Simulation summary

ordered Nb0.5Ta0.5SeTe [P-6m2, hexagonal]; rev-vdW-DF2; density 7.826 g/cm3; average nearest-neighbour interatomic distance 2.709 Å; a 3.528 Å; c lattice constant 13.53 Å; avg. NN distance at the Nb site (6 neighbors) 2.793 Å
In3BN4 [P3m1, trigonal]; DFT (r2SCAN); density 6.423 g/cm3; average nearest-neighbour interatomic distance 1.933 Å; a 3.353 Å; c lattice constant 10.92 Å; avg. NN distance at the B site (4 neighbors) 1.868 Å
Ta3Ag [P2/m, monoclinic]; DFT (r2SCAN); density 15.19 g/cm3; average nearest-neighbour interatomic distance 2.743 Å; a 2.743 Å; unit-cell edge length b 4.761 Å; c lattice constant 5.518 Å; lattice angle β of the conventional cell 99.23 °
LuAgSn [P-62m, hexagonal]; DFT (r2SCAN); density 9.872 g/cm3; average nearest-neighbour interatomic distance 2.899 Å; a 7.267 Å; c lattice constant 4.430 Å; avg. NN distance at the Lu site (15 neighbors) 3.395 Å [expt.: a = 7.238, c = 4.425 Å (polycrystal, X-ray diffraction)]